Calculated properties

With r2SCAN, we obtain for MgCdS2 (magnesium cadmium sulfide) (space group #115) (remark: without LO-TO splitting) a highest optical phonon frequency at Γ of 371 cm^-1. With r2SCAN+SOC, we obtain for Mg2PtSn intermetallic (space group #123) an E_form of -0.49 eV/atom. Calculations on LiCd2GaS4 (lithium cadmium gallium sulfide) (space group #121) (biaxial ε_∥ = -3%, (001) plane) with HSE06 yield a softest optical mode frequency at q = 0 (negative if unstable) of 69.39 cm^-1. With PET-OMat-S (machine-learned potential), we obtain for SrSnTe2 (strontium tin telluride) (space group #166) a bulk modulus of 35 GPa. As measured, unstrained InTe (Fm-3m) has a volume of 29.22 Å³/atom (diffraction). With r2SCAN+rVV10, we obtain for InTe (space group R-3m) (-1.6% biaxial strain in the (0001) plane) a mean atomic volume of 35.3 Å^3/atom. Calculations on rock-salt HfN (space group Fm-3m) with PBEsol yield an electron-phonon coupling constant λ of 0.715 and a mean free path of electrons at 300 K of 6.031 nm. Calculations on Rb3YCl6 (rubidium yttrium chloride) (space group #148) with PET-MAD-S 1.6 (machine-learned potential) yield an isotropic shear modulus μ (Hill approximation) of 4.58 GPa, an E_VRH of 12.38 GPa, an elastic constant C11 of 26.95 GPa, an elastic constant C12 of 14.00 GPa, an elastic constant C13 of 8.48 GPa and an elastic constant C33 of 15.88 GPa. With SevenNet-l3i5 (machine-learned potential), we obtain for MoCoAl2 intermetallic (space group #123) (remark: not the ground state; doubtful: it relaxed to a cell whose proportions differ from the given one's by over 8%) an E_form of -0.27 eV/atom. With HSE06, we obtain for L12 PdCu3 an E_form of -0.16 eV/atom. With SevenNet-l3i5 (machine-learned potential), we obtain for TaAl2 intermetallic (space group #65) (remark: without LO-TO splitting) a highest optical phonon frequency at Γ of 355 cm^-1. With PET-OMAD-S (machine-learned potential), we obtain for ZnVN2 (zinc vanadium nitride) (space group #166) (remark: without LO-TO splitting) a highest optical phonon frequency at Γ of 658 cm^-1. With PBEsol, we obtain for L12 FePd3 (space group Pm-3m) (at 5 GPa) (remark: without LO-TO splitting) a highest optical phonon frequency at Γ of 239 cm^-1. With M08-SO, we obtain for LiFeCl6 (lithium iron chloride) (space group #2) (keeping the LiRuCl6 lattice) a total magnetic moment per atom of 0.00 μB/atom. Calculations on Y3Ru2Ni intermetallic (space group #123) (biaxial ε_∥ = +2%, (110) plane) with r2SCAN yield a density of electronic states g(E) within roughly 0.2 eV on either side of the Fermi level of 0.434 states/eV per atom, a strain energy E_s of 7.913 meV/atom and a mean in-plane stress σ_∥ (positive = tensile) of 3.114 GPa. With r2SCAN, we obtain for Si5C3Ge2 (space group I-4m2) (+0.8% biaxial strain in the (001) plane) a density of electronic states g(E) within roughly 0.2 eV on either side of the Fermi level of 0.142 states/eV per atom and a mean in-plane stress σ_∥ (positive = tensile) of 1.601 GPa. Calculations on Ba2LaTaO6 (barium lanthanum tantalum oxide) (space group #12) with r2SCAN yield an average ε_∞ of 4.312 and a mean long-wavelength refractive index of 2.077. Calculations on K2TeCl4I2 (space group #87) with PBEsol yield an electron band mass of 0.60 mₑ. With optB88-vdW, we obtain for Pt3SeS5 (space group #146) a calculated energy gap of 0.40 eV. Calculations on HfZrTa2Si2 (hafnium zirconium tantalum silicide) (space group #8) with PBEsol yield a mean atomic volume of 17.0 Å^3/atom. Calculations on RhPdAg4 intermetallic (space group #47) with N12 yield a mean atomic volume of 16.1 Å^3/atom. With GFN1-xTB (tight binding), we obtain for In5P2As2Sb (space group #119) (remark: without LO-TO splitting) a highest optical phonon frequency at Γ of 334 cm^-1. With r2SCAN+D3(BJ), we obtain for ZnZrF6 (zinc zirconium fluoride) (space group #148) an E_form of -3.48 eV/atom. Calculations on TiHfZn4 (space group F-43m) with MACE-MPA-0 (machine-learned potential) yield a bulk modulus of 110 GPa. Calculations on wurtzite-stannite Cu2CdSiS4 (-0.75% uniaxial deformation along [010]) with r2SCAN yield a strain energy E_s of 0.274 meV/atom and a uniaxial normal stress (compression negative) of -0.615 GPa. In experiments on BiF3 (Fm-3m), the volume is 12.09 Å³/atom (295 K, diffraction). With vdW-DF-C09, we obtain for BiF3 (bismuth fluoride) (space group #63) a mean atomic volume of 13.5 Å^3/atom. Calculations on TiGe3O8 (space group #10) with r2SCAN+rVV10 yield a mean atomic volume of 9.5 Å^3/atom. Calculations on K2Mg3SiP4 (space group #21) with PET-OMat-S (machine-learned potential) yield a softest optical mode frequency at q = 0 (negative if unstable) of 53.73 cm^-1, an average lattice thermal conductivity at 300 K of 1.657 W/mK and a mean phonon thermal conductivity κ_ph at 300 K, excluding phonon-isotope scattering of 1.676 W/mK. With HSE03, we obtain for Ti4W (space group I4/m) a calculated energy gap of 0.00 eV. With r2SCAN, we obtain for GaAl4N5 (space group Imm2) (-0.5% uniaxial strain along [100]) an a-axis lattice constant of 3.092 Å, a b of 15.53 Å, a c-axis lattice parameter of 4.405 Å, a ρ of 3.888 g/cm3, a nearest-neighbor distance averaged over all atoms of 1.892 Å and a smallest first-neighbour distance of gallium of 1.941 Å. With HSE06+D3, we obtain for 1T-PtS2 ([1-100], [0001] shear strain component = +1.5%) a calculated minimum direct band gap of 1.644 eV, a strain energy E_s of 0.283 meV/atom and a shear stress τ of 0.325 GPa. With PBEsol, we obtain for ScPb (space group Cmcm) a density of electronic states g(E) within roughly 0.2 eV on either side of the Fermi level of 0.637 states/eV per atom and an average v_F of 4.096 10⁵ m/s. With HSE06, we obtain for TiRu3C (space group Pm-3m) a Poisson's ratio (Voigt–Reuss–Hill average) of 0.233, a polycrystalline longitudinal sound velocity of 7.739 km s⁻¹, a polycrystalline transverse sound velocity of 4.565 km s⁻¹ and a θ_D from the mean sound velocity of 648.1 K.